DFT results

DFT (PBEsol) run on orthorhombic MgAg₂ in Cmcm finished: DOS within ~0.2 eV of EF = 0.324 states/eV per atom
DFT (PBEsol) run on tetragonal Pb₂HfZrO₆ in P4/mmm (remark: doubtful) finished: electron effective mass m* = 0.26 m_0
optB86b-vdW run on monoclinic Hf₃ZrS₆Se₂ in Pm, biaxial ε∥ = +3%, (001) plane finished: mh* (harmonic average over directions) = 0.621 m_0
DFT (PBEsol) run on InSbPAs in Pmm2, +1.5% biaxial strain in the (010) plane (remark: doubtful) finished: average vF = 6.271 10⁵ m/s
rVV10 run on rhombohedral PbAs₂Se₂Te₂ in R3̄m finished: V/N = 28.5 Å³ per atom
DFT (r2SCAN) run on trigonal Zr₁₀AlSi₆Sn in P3̄1m finished: DOS within ~0.4 eV of EF = 0.563 states/eV per atom
DFT (PBEsol) run on trigonal CdZn₃S₄ in P3m1 finished: calculated bandgap = 1.53 eV; vs experimental value: Cd0.25Zn0.75S (alloy, P63mc): band gap 3.2 eV (film, optical absorption)
DFT-LDA run on MgHgS2 in R3m finished: lowest zone-center optical phonon frequency (negative if imaginary) = 43.08 1/cm
MACE-MPA-0+D3(BJ) (machine-learned potential) run on monoclinic Ga₂Al₅As₇ in C2, ordering with C2 symmetry, 48% of pairs unlike (remark: without LO-TO splitting) finished: maximum zone-center phonon frequency (no LO-TO splitting) = 346 1/cm
DFT (PBEsol) run on tetragonal Sr₂FeTaO₆ in P4/mmm finished: V/N = 12.3 Å³ per atom; vs experimental value: Sr2FeTaO6 (P21/c): volume 12.57 Å³/atom (diffraction)
DFT (r2SCAN) run on trigonal Ni₂NBr in P3m1 finished: DOS within ~0.2 eV of EF = 0.965 states/eV per atom, average vF = 2.338 10⁵ m/s
PW91 run on tetragonal VGe₂ in I4/mmm, at a pressure of 3 GPa finished: V/N = 14.6 Å³ per atom
PET-OMat-S (machine-learned potential) run on orthorhombic WMoN₂ in Pnnm, under biaxial strain of +1.6% in the (001) plane, other dimensions fixed finished: E(ε) − E(0) = 13.38 meV/atom, average in-plane stress (tensile positive) = 12.78 GPa
HSE06@PBE run on Cd2ZnSe3 in P3m1, +1.5% biaxial strain in the (11-20) plane finished: calculated direct band gap = 1.366 eV; vs experimental value: unstrained Cd2ZnSe3 (alloy, P63mc): band gap 1.99 eV (295 K, photoluminescence)
DFT (PBE) run on trigonal Hg₆S₃Se₂Te in P3m1 (remark: doubtful) finished: c-axis lattice parameter = 21.57 angstrom
DFT (r2SCAN) run on trigonal Sn₂SSe₃ in P3̄m1 (remark: doubtful: it includes the strain energy of another functional's geometry) finished: heat of formation = -0.12 eV per atom